{"compound": "1T-HfS2", "space_group": "P-3m1", "method": "GW (G0W0 from PBE)", "calculated Eg^dir [eV]": 2.922}
{"compound": "double perovskite PtZnLa2O6", "method": "evGW0@PBEsol", "calculated Eg^dir [eV]": 3.416}
{"compound": "BaRhO6Cl", "space_group": "P312", "method": "vdW-DF", "calculated Eg^dir [eV]": 0.166}
{"compound": "Ca3GeO", "space_group": "Imma, #74", "system": "uniaxially strained by +1% along [100]", "method": "vdW-DF-cx", "remark": "doubtful: the gap is so narrow that the bands may be crossed or inverted", "calculated Eg^dir [eV]": 0.091, "observed": "unstrained Ca3GeO (Imma): band gap = 0.8 eV (powder, diffuse reflectance)"}
{"compound": "lithium aluminate", "space_group": "P63/mmc, #194", "system": "pressure: 8 GPa", "method": "PBEsol", "calculated Eg^dir [eV]": 4.188}
{"compound": "Al5Ga3P7As", "space_group": "R3m, #160", "system": "(0001) biaxial strain, ε∥ = +1.5%, ε⊥ = 0", "method": "HSE06", "calculated Eg^dir [eV]": 2.436, "energy relative to the unstrained structure [meV atom⁻¹]": 5.489, "mean biaxial stress (tension positive) [GPa]": 3.039}
{"compound": "CH8N4O4Se", "space_group": "P-1", "system": "on the lattice of CH8N4O4S", "method": "r2SCAN+D3(BJ)", "calculated Eg^dir [eV]": 4.971}
{"compound": "TlK2PO4", "space_group": "Imm2, #44", "system": "(001) plane strained biaxially by -1.5%", "method": "HSE06", "calculated Eg^dir [eV]": 5.027, "energy relative to the unstrained structure [meV atom⁻¹]": 2.200, "mean biaxial stress (tension positive) [GPa]": -1.176}
{"compound": "PtNi3Ti3As4", "space_group": "Cm, #8", "method": "HSE06", "calculated Eg^dir [eV]": 1.311}
{"compound": "Hg2PbMgTe4", "space_group": "I-42m, #121", "method": "B3LYP", "calculated Eg^dir [eV]": 1.801}
{"compound": "BaSrAl2F10", "space_group": "C2", "method": "sX-LDA", "calculated Eg^dir [eV]": 9.174}
{"compound": "InFeRuV", "space_group": "F-43m, #216", "method": "HSE12s", "remark": "doubtful", "calculated Eg^dir [eV]": 2.043}
{"compound": "SnSeTe", "space_group": "I212121, #24", "method": "HSE06", "calculated Eg^dir [eV]": 2.018}
{"compound": "VNa3Se4", "space_group": "Immm, #71", "method": "HSE06", "calculated Eg^dir [eV]": 2.194}
{"compound": "Ba3SrPo4", "space_group": "Pm-3m", "method": "B1WC", "calculated Eg^dir [eV]": 2.225}
{"compound": "lanthanum yttrium oxide", "space_group": "Imma, #74", "system": "(100) biaxial strain, ε∥ = +2%, ε⊥ = 0", "method": "HSE06", "calculated Eg^dir [eV]": 4.957, "orientationally averaged effective hole mass (harmonic average) [m_e]": 1.138, "energy relative to the unstrained structure [meV atom⁻¹]": 12.57, "mean biaxial stress (tension positive) [GPa]": 6.447}